DFT results

Within r2SCAN meta-GGA, HfTiP (P-62m) (+0.5% uniaxial strain parallel to [11-20]) is found to have a lattice constant a of 6.773 Å, a lattice constant c of 3.613 Å, a density of 8.904 g/cm³, a mean distance to the nearest neighbour of 2.585 Å, a shortest distance from Hf to its first shell of neighbours of 2.731 Å and a longest distance from Hf to its first shell of neighbours of 3.028 Å.
V2Pt3 (Cmcm) was studied in DFT (PBEsol) (remark: without LO-TO splitting), where its highest zone-center phonon equals 266 cm⁻¹.
ordered In0.6Al0.4P0.6Sb0.4 (Imm2) (+1% axial strain along [100] at fixed cross-section) was studied in evGW0@r2SCAN, where its calculated band gap equals 1.15 eV.
Within DFT (PBEsol), Hf3Zr2O10 (R-3m) is found to have a formation energy of -3.53 eV per atom.
Within HSE06 hybrid DFT, PbCd2SnS4 (Pmmm) is found to have a density of states within about 0.2 eV of the Fermi level of 0.106 states/eV per atom.
Within HSEsol, La3In4Ge2 (C2/m) is found to have a calculated band gap of 0.00 eV.
Within r2SCAN+D3(BJ), C6H6N2O2 (Pna21) (remark: without LO-TO splitting) is found to have a highest zone-center phonon of 3492 cm⁻¹.
Within DFT (PBEsol), ScHfBi (P4/nmm) is found to have a lowest optical phonon at the zone centre (negative if imaginary) of 62.28 cm⁻¹.
ordered Ga0.25Al0.75P (Pmm2) ((100) plane strained biaxially by +1.5%, remaining dimensions unchanged) was studied in HSE06 hybrid DFT, where its calculated smallest direct gap equals 2.293 eV.
Within Stillinger-Weber (force field), Zn3Cd5Se4Te4 (Cm) is found to have a lowest optical phonon at the zone centre (negative if imaginary) of 54.24 cm⁻¹.
In experiments on unstrained ZnTe (F-43m), the volume is 28.22 Å³/atom (diffraction). Within r2SCAN meta-GGA, ZnTe (P63mc) (-1% equibiaxial strain in (0001)) is found to have a volume of 28.1 Å³ per atom.
Within GAM, RaIrPtO6 (P-31m) is found to have a volume of 16.2 Å³ per atom.
Pb7SiC4 (P3m1) was studied in SCAN+rVV10, where its volume equals 23.7 Å³ per atom.
Within PET-MAD-S 1.6 (machine-learned potential), Ba2TlSbO6 (P4/mmm) (P4/mmm-ordered, unlike-pair fraction 33%) is found to have a volume of 15.2 Å³ per atom.
NaTaF3 (Imma) was studied in DFT (PBEsol) (remark: doubtful: the cells may be in different spin or electronic states, so their differences needn't come from the stated change), where its formation energy equals -1.95 eV per atom.
AcMnTeO6 (P-31c) was studied in r2SCAN meta-GGA, where its density equals 6.590 g/cm³, its mean distance to the nearest neighbour equals 2.006 Å, its lattice constant a equals 5.237 Å and its lattice constant c equals 10.73 Å.